ordered Ta₁.₅Nb₁.₅C₂ [P3m1]
functional: PBEsol
formation energy: -0.4 eV/atom

BiTaC2 [R3m]
functional: PBE+D3(BJ)
formation energy: 0.7 eV/atom

ordered Ga₀.₄In₀.₆As [R3m]
functional: LDA
remark: doubtful: it includes the strain energy of another functional's geometry
formation energy: -0.2 eV/atom

La₂MgPb [P6₃/mmc]
functional: MACE-MPA-0 (machine-learned potential)
formation energy: -0.2 eV/atom

BaCO₃ [P6₃/mmc]
functional: PBE+D4
remark: doubtful: it includes the strain energy of another functional's geometry
formation energy: -2.2 eV/atom
experiment: BaCO3 (witherite, Pnma): formation enthalpy -1216.3 kJ/mol, or -2.5212 eV/atom (298 K)

ordered Rb₀.₅Li₀.₅TaO₃ [R32]
functional: vdW-DF-cx
remark: doubtful: it includes the strain energy of another functional's geometry
formation energy: -2.7 eV/atom

TaIrCo₂ [P4/mmm]
functional: SevenNet-0 (machine-learned potential)
formation energy: -0.4 eV/atom

Pd₂In₃ [P3̄m1]
functional: PBE
remark: doubtful: it includes the strain energy of another functional's geometry
formation energy: -0.4 eV/atom
experiment: formation enthalpy -285 kJ/mol (300 K, high-temperature direct drop calorimetry)